Calculated properties

When a neutral Te vacancy (site 5 of 5) in Pb4Sn3Se2Te5 (space group Cm) (42-atom cell) is calculated with GGA-PBEsol, the average displacement of first-nearest-neighbor atoms away from the defect site is -0.147 Å and the displacement d$_{max}$ of the most displaced host atom is 0.345 Å.

We ran DFT-LDA on the (100) surface of Pb2SeTe (space group P4/nmm) (8.9 Å film) and found that its EA is 3.9 eV.

When AgSn4Se5 (space group I4/m) is calculated with BLYP, the electronic density of states near the Fermi level (within about 0.2 eV) is 0.340 states/eV per atom.

We ran r2SCAN meta-GGA on a neutral Zn-on-As antisite in CsZnAs (space group P63/mmc) (24-atom cell) (remark: doubtful: the moment doesn't fit the electron count, so bands are partly filled on this k-mesh) and found that its net spin magnetisation per cell is 1.11 μ_B and its largest atomic spin magnetic moment is 0.095 μ_B.

When fluorite-type PtAl$_{2}$(311) (space group #225) (14.2 Å film) is calculated with DFT-LDA, the vacuum work function is 4.6 eV.

When neutral Cu in an interstitial position (Cu$_{\mathrm{i}}$) in Na$_{3}$Ca$_{2}$TaO$_{6}$ (space group #70) (24-atom cell, from the pure elements) is calculated with GGA-PBEsol, the energy of formation is 4.9 eV.

We ran DFT-LDA on CdHg$_{3}$Zn$_{6}$S$_{10}$ (space group #6) (remark: doubtful: it includes the strain energy of another functional's geometry) and found that its Hg$_{2}$Zn$_{3}$S$_{5}$–Cd$_{2}$Zn$_{3}$S$_{5}$ mixing energy (R3m endmembers as reference) is -1.573 meV per atom.

We ran r2SCAN meta-GGA on Ba$_{2}$Se$_{3}$(001) (space group #2) (6.5 Å film) and found that its surface energy γ is 0.3 J/m^2.

When a nanosheet of BiIn$_{2}$Sb$_{3}$Te$_{9}$ (space group #8) (2 layers) is calculated with vdW-DF-C09, the EA is 4.8 eV.

When Ti$_{4}$In$_{2}$C(001) (space group #141) (12.7 Å film) is calculated with DFT-LDA (remark: doubtful: it includes the strain energy of another functional's geometry), the surface energy γ is 1.4 J/m^2.

We ran PBEsol+SOC on CeNiB$_{4}$ (space group #139) and found that its electronic density of states near the Fermi level (within about 0.4 eV) is 0.893 states/eV per atom.

When a neutral vacant Fe site (VFe) (site 1 of 5) in strontium hexaferrite (SrFe$_{12}$O$_{19}$) (64-atom cell) is calculated with GGA-PBEsol, the electronic density of states near the Fermi level (within about 0.4 eV) is 0.729 states/eV per atom, the spin polarization around the Fermi energy is -70.64 %, the net spin magnetisation per cell is 49.99 μ_B and the largest atomic spin magnetic moment is 3.228 μ_B.

We ran EAM (force field) on FePd$_{3}$Pt (space group #8) and found that its polycrystalline transverse sound velocity is 2.168 km/s and its Debye temperature Θ$_{D}$ from the average sound velocity is 302.1 K.

When Bi$_{5}$SbS$_{9}$ (space group #8) is calculated with r2SCAN+D3(BJ), the average volume per atom is 26 Å³/atom.

When SrPd$_{3}$Ga (space group #129) is calculated with DFT-LDA, the electronic density of states near the Fermi level (within about 0.4 eV) is 0.366 states/eV per atom.

We ran HSEsol on Ru on the Sr site (RuSr) in tetragonal SrTiO$_{3}$ (space group #140) (1 in 8) (remark: doubtful) and found that its calculated largest spacing between adjacent energy levels near the Fermi level is 2.065 eV. As measured, undoped SrTiO3 (perovskite, I4/mcm) has a band gap of 3.26 eV (single crystal, 3 K, optical absorption).

We ran MACE-MPA-0 (machine-learned potential) on V$_{4}$In$_{2}$CN(10$\bar{1}$0) (space group #164) (5.2 Å film) and found that its surface energy γ is 1.9 J/m^2.

When Sc on the Ca site (ScCa) in Ca$_{2}$YPt$_{9}$ (space group #12) (1 in 6) is calculated with r2SCAN meta-GGA, the electronic density of states near the Fermi level (within about 0.4 eV) is 0.609 states/eV per atom.

We ran HSE06 hybrid DFT on the (110) surface of MnFe2PdNi2 (space group P4mm) (3.7 Å film) (remark: doubtful: it includes the strain energy of another functional's geometry) and found that its surface energy γ is 1.7 J/m^2.

We ran GGA-PBEsol on Ta on the Ti site (TaTi) (next to 6 Ga, 2 Ti and 4 Zn) in Ti$_{5}$Zn$_{2}$Ga$_{5}$ (space group #12) (20% Ta) and found that its electronic density of states near the Fermi level (within about 0.4 eV) is 0.570 states/eV per atom.

We ran r2SCAN meta-GGA on CaHgSn(10$\bar{1}$0) (space group #186) (16.6 Å film) and found that its surface energy γ is 1.0 J/m^2.

We ran r2SCAN+SOC on HfTi$_{2}$Ga$_{2}$ (space group #127) and found that its electronic density of states near the Fermi level (within about 0.4 eV) is 0.920 states/eV per atom.

We ran MS-PBEl on Mg$_{3}$PdCu (space group #63) and found that its electronic density of states near the Fermi level (within about 0.2 eV) is 0.333 states/eV per atom.

When ordered CdS$_{0.6}$Te$_{0.4}$(100) (space group #44) (8.6 Å film) is calculated with r2SCAN meta-GGA, the EA is 4.0 eV.